EAM (force field) gives NiPdPtFe₉ [Amm2] (-1.5% isotropic strain within the (100) plane) a volume of 12.0 Å³ per atom.
CHGNet 0.3.0 (machine-learned potential) predicts that Al₃In₃Sb₃PAs₂ [Cm] (pressure: 0.5 GPa) (remark: doubtful: it relaxed to a cell whose proportions differ from the given one's by over 8%) has a volume of 28.1 Å³ per atom.
PBE+D3(BJ) gives BiSb3STe2Se3 [Cm] a volume of 28.5 Å³ per atom.
optB88-vdW predicts that TaSnS4 [P-6m2] has a volume of 21.3 Å³ per atom.
PET-OMat-S (machine-learned potential) gives TiSiC2 [P63mc] a volume of 11.9 Å³ per atom.
LDA predicts that AlB₃N₄ [Pmm2] has a volume of 9.7 Å³ per atom.
r2SCAN predicts that Al₄PAs₃ [Pmm2] (+2.25% isotropic strain within the (001) plane) has a volume of 22.7 Å³ per atom.
PET-OMat-S (machine-learned potential) gives NiPd₂CoFe₂ [Amm2] a volume of 12.8 Å³ per atom.
PET-OMAD-S (machine-learned potential) gives PbVS₂ [P6₃/mmc] a volume of 19.4 Å³ per atom.
r2SCAN gives Al₅BP₆ [Cm] a volume of 18.9 Å³ per atom.
PET-OMat-S+D3(BJ) (machine-learned potential) predicts that hexagonal Gd₂O₃ has a volume of 14.1 Å³ per atom. When Gd2O3 (Ia-3) is measured, the volume is 15.80 Å³/atom (293 K, diffraction).
PET-OMat-S (machine-learned potential) predicts that NiMo [R3̄m] has a volume of 13.5 Å³ per atom.
PBE gives CaPbSe2 [R-3m] a volume of 28.4 Å³ per atom.
PET-OMat-S (machine-learned potential) predicts that HfCo2Si2 [I4/mmm] has a volume of 13.4 Å³ per atom.
PBEsol predicts that SiAl2 [P-3m1] has a volume of 15.5 Å³ per atom.
SevenNet-0 (machine-learned potential) gives AlScO₃ [I4/mcm] a volume of 9.7 Å³ per atom. Experimentally, AlScO3 (Pnma) has a volume of 9.30 Å³/atom (283 K, diffraction).
PET-OMat-S (machine-learned potential) predicts that MoW₂O₉ [Cmmm] (+4.5% isotropic strain within the (001) plane) has a volume of 16.8 Å³ per atom.
MACE-MPA-0 (machine-learned potential) predicts that NiCo₂RuSi₈ [C2/m] has a volume of 13.6 Å³ per atom.
PBEsol+D3(BJ) predicts that ZnCd₃Se₄ [P4̄3m] has a volume of 25.8 Å³ per atom.
PBE predicts that Ba₂PTaO₆ [Fm3̄m] has a volume of 14.0 Å³ per atom.
GFN1-xTB (tight binding) gives rock-salt TiN (uniaxially strained by +1% along [001]) a volume of 9.2 Å³ per atom. In the lab, unstrained TiN (Fm-3m) shows a volume of 9.49 Å³/atom (diffraction).
LDA gives Al₆La [Pm3̄m] a volume of 30.0 Å³ per atom.
LDA predicts that C [R-3m] (-0.8% biaxial strain in the (0001) plane) has a volume of 8.7 Å³ per atom. In the lab, unstrained C (Fd-3m) shows a volume of 5.67 Å³/atom (303 K, diffraction).
PBEsol gives NbTa₂TiC₄ [Cm] a volume of 10.7 Å³ per atom.
MACE-MPA-0 (machine-learned potential) predicts that TaPb₂CeO₆ [R3] has a volume of 16.3 Å³ per atom.
LDA gives ZnHgCdSe₃ [Imm2] a volume of 25.7 Å³ per atom.
vdW-DF-C09 gives Li2Sn [Fm-3m] a volume of 23.4 Å³ per atom.
PBE gives B27 FeB (nonmagnetic calculation) a volume of 7.9 Å³ per atom. Experimentally, FeB (Pnma) has a volume of 8.23 Å³/atom (300 K, diffraction).
PBEsol gives Pb2SeTe [R-3m] a volume of 30.8 Å³ per atom.
PBE gives Zr₂Ba₃S₄Te₃ [I4mm] a volume of 32.4 Å³ per atom.
PET-OMat-S (machine-learned potential) predicts that Li2MnV3O8 [R3m] (-0.5% uniaxial strain along [0001]) has a volume of 10.8 Å³ per atom.
MACE-MPA-0 (machine-learned potential) predicts that ZnCNi3 [Pm-3m] (+2% biaxial strain in the (001) plane) has a volume of 10.9 Å³ per atom.